Computed values

formula; symmetry; lab value; theory; volume [Å³/atom]
palladium ditelluride; Pa-3; PdTe2 (P-3m1): volume = 23.90 Å³/atom (113 K, diffraction); rev-vdW-DF2; 24
Be3CdO4; I-42m; -; MACE-MPA-0 (machine-learned potential); 9